Task: estimate the GGA-PBEsol result for Mg at the Al position in tetragonal AlGa2N3 [I-4m2] (1/5 substitution).
Answer: substitution energy 3.09 eV

Task: estimate the SCAN result for trigonal NiCo2Si6 [P-3m1].
Answer: electronic density of states near the Fermi level (within about 0.4 eV) 0.222 states/eV per atom

Measurements on Ga2Se3 (Cc) find a band gap of 1.96 eV (β, 300 K, indirect, electroabsorption).
Task: estimate the PBE+D3 result for beta-Ga2Se3 [Cc].
Answer: calculated widest band gap in the vicinity of the Fermi level 0.997 eV and calculated electronic gap between occupied and empty levels 0.997 eV

In experiments on bulk ZnCdSe2 (alloy, F-43m), the band gap is 2.1 eV (experimental value quoted from Adachi's 2009 compilation).
Q: What does GGA-PBE give for a (11-20)-oriented trigonal ZnCdSe2 surface [P3m1] (4.2 Å thick layer)?
A: The calculated lowest direct band-gap energy E_dir is 2.357 eV.